Formula, Symmetry, observed, Theory, Result
Ba3(BH4)3(BO3), Cmc21, -, r2SCAN shifted to the HSE06 gap, RI (long-wavelength limit) 1.62; high-frequency dielectric constant ε∞ 2.62; real refractive index (589 nm) 1.64; birefringence in the long-wavelength limit 0.016; optical birefringence at 589 nm 0.017; Abbe number 51
Pt4Sn5, P63/mmc, -, r2SCAN, "absorption cross section per particle volume (C_abs/V) for a small sphere immersed in water, 400 to 700 nm 14 μm²/μm³; absorption cross section per particle volume (C_abs/V) for a small sphere immersed in water, 700 to 1350 nm 5.8 μm²/μm³"
SrMgAl₄, #191, -, r2SCAN, imaginary part of the dielectric constant due to interband transitions at 0.5 eV 30; imaginary part of the dielectric constant due to interband transitions at 0.75 eV 17; imaginary part of the dielectric constant due to interband transitions at 1 eV 18; imaginary part of the dielectric constant due to interband transitions at 1.25 eV 18; imaginary part of the dielectric constant due to interband transitions at 1.5 eV 23; imaginary part of the dielectric constant due to interband transitions at 2 eV 24
Sc₂Pt, #189, -, r2SCAN, E_form -0.99 eV/atom
VRuRhGe, I-4m2, -, r2SCAN, magnetic polarization J 0.11 T; spin polarization at EF 23 %
Sc5Mg2Hf, I4/mmm, -, r2SCAN, average Bader volume of Sc 17.2 Å3; average Bader volume of Mg 27.4 Å3; average Bader volume of Hf 49.4 Å3
Ca₃MgGa, #221, -, r2SCAN, reflection dip wavelength λ_dip 500 nm; reflectivity at the dip 39 %
Na5OsO4N, Cmcm, -, r2SCAN, electron m* (∥ a) 1.7 m₀; electron effective mass me* along the b direction 3.0 m₀; me*[001] 3.1 m₀
Pd₂ZnIn₂, #71, -, r2SCAN, calculated band-gap energy 0.00 eV
YCuZn3, Cmcm, -, r2SCAN, imaginary part of the dielectric constant due to interband transitions at 0.5 eV 78; imaginary part of the dielectric constant due to interband transitions at 0.75 eV 44; imaginary part of the dielectric constant due to interband transitions at 1 eV 25; imaginary part of the dielectric constant due to interband transitions at 1.25 eV 18; imaginary part of the dielectric constant due to interband transitions at 1.5 eV 11; imaginary part of the dielectric constant due to interband transitions at 2 eV 6.1
rock-salt yttrium antimonide, -, volume = 29.28 Å³/atom (diffraction), r2SCAN+rVV10, V/N 29.6 Å³/atom
Y₆GeSe₂S₃, #12, -, r2SCAN, G-modulus 53.1 GPa; Young's modulus (Y) 132 GPa; Poisson's ratio (μ) 0.24; D_calc 5.22 g/cm^3; bulk modulus under hydrostatic loading 86.1 GPa; AU 0.99
SrMg₂Rh₂B, #123, -, r2SCAN, L* value 68; CIE a* 0.00; CIELAB b* -3; C* (CIELAB color) 3
TaFe₄Ni, #216, -, r2SCAN, E_form 0.02 eV/atom
TeSe₂, #5, -, r2SCAN+rVV10 shifted to the HSE06 gap, RI (long-wavelength limit) 3.85; high-frequency dielectric constant ε∞ 14.8; real refractive index (589 nm) 4.55; birefringence in the long-wavelength limit 0.815; optical birefringence at 589 nm 1.192; energy at which direct absorption first reaches 1 per micrometre 1.26 eV
Cs₂NpBr₅Cl, #107, -, r2SCAN+U, average Bader volume of Cs 40.7 Å3; average Bader volume of Np 19.1 Å3; average Bader volume of Br 41.1 Å3; average Bader volume of Cl 36.4 Å3